{"formula": "B2 Fe1 N3", "sg": "R32", "case": "biaxially strained by -1.6% in the (0001) plane", "xc": "rev-vdW-DF2", "largest local spin magnetic moment μ_spin [Bohr magnetons]": 0.692, "strain energy per atom [meV atom⁻¹]": 9.683, "mean in-plane stress σ_∥ (positive = tensile) [GPa]": -10.85}
{"formula": "tantalum ditelluride (TaTe2)", "sg": "P6_3/mmc", "xc": "PBE+D3(BJ)", "average DOS within approximately ±0.2 eV of the Fermi level [states/eV per atom]": 0.760}
{"formula": "Al3 As1 N1 P1", "sg": "P3m1", "case": "-0.75% uniaxial strain parallel to [0001]", "xc": "PBE+D3", "strain energy per atom [meV atom⁻¹]": 0.422, "tension-positive uniaxial stress [GPa]": -1.018}
{"formula": "rocksalt tin arsenide", "case": "pressure: 3 GPa", "xc": "DFT (r2SCAN)", "volume [Å^3/atom]": 22.8}
{"formula": "bismuth antimonate (BiSbO4)", "sg": "Cmmm", "case": "pressure: 12 GPa", "xc": "DFT (PBE)", "lowest optical phonon frequency at Γ (imaginary shown as negative) [cm⁻¹]": -78.36}
{"formula": "Ge1 Pd1 Pt1 Si1", "sg": "Pmn2_1", "case": "+1% uniaxial strain parallel to [001]", "xc": "PET-OMat-S (machine-learned potential)", "volume [Å^3/atom]": 16.0}
{"formula": "tin antimonide (SnSb)", "sg": "Pmna", "case": "biaxially strained by -2% in the (001) plane", "xc": "DFT (PBE)", "remark": "doubtful: the k-mesh, or the interpolation on it, may be too coarse", "average DOS within approximately ±0.2 eV of the Fermi level [states/eV per atom]": 0.557}
{"formula": "Al6 Ir1 Rh1", "sg": "P-6m2", "case": "keeping the IrRhCu6 lattice", "xc": "vdW-DF-cx", "average DOS within approximately ±0.2 eV of the Fermi level [states/eV per atom]": 0.244}
{"formula": "Ge1 Mo1 Pd1", "sg": "P4/nmm", "xc": "PET-MAD-S 1.6 (machine-learned potential)", "lowest optical phonon frequency at Γ (imaginary shown as negative) [cm⁻¹]": 79.49}
{"formula": "Ge1 Hf1 N8 Si4", "sg": "I-4", "xc": "PET-MAD-S 1.6 (machine-learned potential)", "volume [Å^3/atom]": 10.7}
{"formula": "ordered InGa0.5Al0.5O3", "sg": "R3", "case": "biaxially strained by +1.6% in the (0001) plane", "xc": "HSE06@PBE", "calculated min. direct gap [eV]": 3.347}
{"formula": "Mn2 Pb6 Pd4 Sc3", "sg": "Immm", "xc": "DFT (PBE)", "total magnetic moment per atom [μB per atom]": 0.59}
{"formula": "8H-ZnS", "sg": "P63mc", "xc": "HSE06@PBE", "calculated band gap [eV]": 3.42, "observed": "band gap 3.83 eV (8H)"}
{"formula": "ordered Zr0.5Hf0.5N", "sg": "P4/mmm", "case": "keeping the ZrTiN2 lattice", "xc": "DFT (PBEsol)", "average DOS within approximately ±0.2 eV of the Fermi level [states/eV per atom]": 0.272, "mean Fermi velocity ⟨v_F⟩ [10⁵ m/s]": 11.20, "modulus of rigidity (Hill average) [GPa]": 203.9, "Young's modulus (Voigt–Reuss–Hill average) [GPa]": 520.4, "elastic modulus C11 [GPa]": 649.0, "elastic modulus C12 [GPa]": 365.4}
{"formula": "wurtzite zinc telluride", "xc": "DFT (PBE)", "calculated band gap [eV]": 1.36, "observed": "ZnTe (P63mc): band gap 2.3 eV (nanostructure, micro-photoluminescence of single nanowires at room temperature)"}
{"formula": "ordered Mg0.5Zn0.5O", "sg": "P3m1", "case": "biaxially strained by -1% in the (10-10) plane", "xc": "DFT (r2SCAN)", "conduction-band effective mass [m0]": 0.33}